hexagonal zinc telluride (P6422, no. 181), ε_biax = +2.25% in the (0001) plane by DFT (PBE) (remark: without LO-TO splitting) → highest-frequency Γ mode without LO–TO splitting 178 cm-1 [expt.: unstrained ZnTe (F-43m): highest zone-centre phonon = 176.8 cm⁻¹ (inelastic neutron scattering at room temperature)]
rock-salt sodium iodide, -4.5% strain along the [111] axis, no transverse cell relaxation by GW (G₀W₀@LDA) → theoretical bandgap 5.58 eV [expt.: unstrained NaI (Fm-3m): band gap = 5.9 eV]
rhombohedral BiFeO3 (R3c), -1.5% biaxial strain in the (0001) plane by DFT (PBEsol) → unit cell dimension a 5.462 Å, unit cell dimension c 13.82 Å, ρ 8.727 g/cm^3, average nearest-neighbor distance 2.002 Å, min. Bi–1NN distance 2.312 Å, distance from Bi to its farthest first-shell neighbor 2.411 Å [expt.: unstrained BiFeO3 (R3c): density = 8.39 g/cm³ (polycrystal, X-ray); unstrained BiFeO3 (R3c): a = 5.564, c = 13.835 Å (296 K, diffraction)]
Na3Ag2 (P4/mmm), at 2 GPa by SCAN → DOS within ~0.2 eV of EF 0.249 states/eV per atom
trigonal GeSi4C4Sn (P3m1, no. 156), ε_biax = -0.75% in the (0001) plane by GFN1-xTB (tight binding) → cell volume per atom 13.4 Å³ per atom
tetragonal InAuCs2Br6 (I4/mmm, no. 139) by DFT (PBE) → ΔHf -1.17 eV per atom
hexagonal ruthenium monoaluminide (P-6m2, no. 187) by PET-OMat-S (machine-learned potential) (remark: without LO-TO splitting) → highest-frequency Γ mode without LO–TO splitting 379 cm-1
tetragonal Bi4Au2YLu (P4mm, no. 99) by DFT (PBEsol) → cell volume per atom 24.9 Å³ per atom
monoclinic GeSiO4 (P21, no. 4), ε_biax = +1.5% in the (001) plane by HSE06@PBE → theoretical smallest direct gap 5.878 eV
copper dibromide, 2D form by DFT (PBE) → average nearest-neighbor distance 2.422 Å, z_max − z_min of the atomic positions 2.971 Å
SrMn2P2O10 (Fddd) by DFT (r2SCAN) → maximum site-projected spin moment 3.370 μ_B
monoclinic Co3Fe3AsP2 (Pm, no. 6) by MACE-MPA-0 (machine-learned potential) → bulk modulus B 187 GPa
tetragonal rhenium nitride tetrachloride (I4, no. 79), +2.4% strain along the [001] axis, no transverse cell relaxation by rev-vdW-DF2 → E_strain 2.092 meV atom⁻¹, uniaxial tensile stress (negative in compression) 1.336 GPa
VSbO2Se2 (Cmmm) by DFT (PBEsol) → ΔHf -0.99 eV per atom
cubic lead(II) titanate (Pm-3m, no. 221) by DFT (PBE) (remark: without LO-TO splitting) → highest-frequency Γ mode without LO–TO splitting 462 cm-1 [expt.: PbTiO3 (tetragonal, P4mm): highest zone-centre phonon = 794 cm⁻¹ (single crystal, A1(LO3) mode, Raman)]
orthorhombic Cs4Cl3Br (Pmmm, no. 47) by DFT (LDA) → reciprocal of the direction-averaged inverse hole effective mass 1.035 m_e
hexagonal Cu2Ba2CS (P-6m2, no. 187) by PET-MAD-S 1.6 (machine-learned potential) → ΔHf -0.29 eV per atom
InGaAs2 (P3m1), -0.75% biaxial strain in the (11-20) plane by DFT (r2SCAN) → cell volume per atom 25.3 Å³ per atom
divanadium pentoxide, 2D form, -0.75% in-plane biaxial strain by DFT (PBE) → average nearest-neighbor distance 1.699 Å, z_max − z_min of the atomic positions 7.166 Å, min. V–1NN distance 1.574 Å
trigonal Hg4SSe3 (P3m1, no. 156), ε_biax = -1.2% in the (0001) plane by Stillinger-Weber (force field) → cell volume per atom 27.0 Å³ per atom
MoTaS4, sheet, on the lattice of MoReS4 by DFT (LDA) → DOS within ~0.2 eV of EF 0.542 states/eV per atom
tetragonal Pb2MnSr (P4/nmm, no. 129) by DFT (PBE) → magnetization M 0.00 μB per atom
orthorhombic Mo3WS8 (Pmm2, no. 25) by r2SCAN+rVV10 → cell volume per atom 18.1 Å³ per atom
monoclinic SnZnPd2La2 (Pc, no. 7), ε_biax = +2.4% in the (100) plane by DFT (PBEsol) → unit cell dimension a 5.621 Å, length of lattice vector b 6.006 Å, unit cell dimension c 8.814 Å, ρ 8.183 g/cm^3, average nearest-neighbor distance 2.728 Å, min. La–1NN distance 3.019 Å
trigonal AlGaN2 (P3m1, no. 156) by PET-OMAD-S+D3(BJ) (machine-learned potential) → cell volume per atom 10.7 Å³ per atom
HgZnTe2 (P-4m2), -3% biaxial strain in the (110) plane by PET-OMat-S (machine-learned potential) (remark: without LO-TO splitting) → highest-frequency Γ mode without LO–TO splitting 167 cm-1
hexagonal indium(II) telluride (P-6m2, no. 187), ε_biax = +0.75% in the (0001) plane by PBE+D4 → cell volume per atom 35.8 Å³ per atom [expt.: unstrained InTe (Fm-3m): volume = 29.22 Å³/atom (diffraction)]
hexagonal Ca2H3PO6 (P-62m, no. 189), +3.6% strain along the [0001] axis, no transverse cell relaxation by MACE-MPA-0 (machine-learned potential) → E_strain 3.805 meV atom⁻¹, uniaxial tensile stress (negative in compression) 3.038 GPa
orthorhombic AlInYN3 (Imm2, no. 44) by PET-OMat-S (machine-learned potential) → ΔHf -0.76 eV per atom
ZnCu3S4 (P4mm) by rev-vdW-DF2 → theoretical bandgap 0.00 eV
YGe2SbTe5 (P3m1), on the lattice of ScGe2SbTe5 by rVV10 → G_VRH 27.86 GPa, Young's modulus E in the Hill approximation 70.06 GPa, elastic constant C11 86.31 GPa, elastic constant C12 23.56 GPa, elastic constant C13 33.90 GPa
rhombohedral ZrMg2SiO6 (R3, no. 146), in the unit cell of Mg2GeSiO6 by DFT (PBE) → average nearest-neighbor distance 1.855 Å, ⟨d⟩ from the Zr site to its 6 NNs 2.091 Å